Calculated properties

Ta3NbC4 (Cmmm) | PBE | N(E) within ~0.2 eV of E_F: 0.340 states/eV per atom
MoPt (Pmma), +2.25% biaxial strain in the (010) plane, other dimensions held | r²SCAN | N(E) within ~0.2 eV of E_F: 0.636 states/eV per atom | Fermi velocity averaged over the Fermi surface: 4.220 10⁵ m/s | directionally averaged bare plasma frequency: 5.191 eV | (ρλ)_avg over directions: 10.16 10⁻¹⁶ Ω m² | E(ε) − E(0): 32.35 meV per atom | mean biaxial stress (tension positive): 14.40 GPa
MoP (molybdenum phosphide) (No. 187) | WC | N(E) within ~0.2 eV of E_F: 0.388 states/eV per atom | Fermi velocity averaged over the Fermi surface: 6.254 10⁵ m/s
VTiSi4 (No. 22) | PW91 | N(E) within ~0.2 eV of E_F: 0.328 states/eV per atom
MgSb2 (No. 140) | PW91 | N(E) within ~0.2 eV of E_F: 0.445 states/eV per atom
fluorite-type PtSn2, +1.5% uniaxial strain along [111] | LDA | N(E) within ~0.2 eV of E_F: 0.354 states/eV per atom | Fermi velocity averaged over the Fermi surface: 8.755 10⁵ m/s
Ti2AlN (No. 194) | r²SCAN | N(E) within ~0.2 eV of E_F: 0.451 states/eV per atom
In2AlN2Sb (No. 119) | PBEsol | N(E) within ~0.2 eV of E_F: 0.315 states/eV per atom
LaIn3 (No. 221) | PBEsol | N(E) within ~0.2 eV of E_F: 0.537 states/eV per atom | isotropic shear modulus μ (Hill approximation): 33.03 GPa | E_VRH: 83.47 GPa | elastic constant C11: 97.82 GPa | elastic constant C12: 39.39 GPa | elastic constant C44: 35.85 GPa
hexagonal close-packed yttrium | PBE | N(E) within ~0.2 eV of E_F: 1.933 states/eV per atom | Fermi velocity averaged over the Fermi surface: 2.810 10⁵ m/s | directionally averaged bare plasma frequency: 3.989 eV | intraband plasma frequency ω_p (E ∥ ab): 3.340 eV | Drude plasma energy ħω_p along the c axis: 5.042 eV | (ρλ)_avg over directions: 10.32 10⁻¹⁶ Ω m²
α-titanium (No. 194) | revPBE | N(E) within ~0.2 eV of E_F: 1.031 states/eV per atom | Fermi velocity averaged over the Fermi surface: 2.666 10⁵ m/s | directionally averaged bare plasma frequency: 3.942 eV | intraband plasma frequency ω_p (E ∥ ab): 3.906 eV | Drude plasma energy ħω_p along the c axis: 4.016 eV | (ρλ)_avg over directions: 11.42 10⁻¹⁶ Ω m²; vs measured: plasma energy = 2.52 eV (Drude fit by eye to infrared optical constants)
LaAg (Pm-3m), on the lattice of LaZn | rSCAN | N(E) within ~0.2 eV of E_F: 0.887 states/eV per atom | Fermi velocity averaged over the Fermi surface: 5.293 10⁵ m/s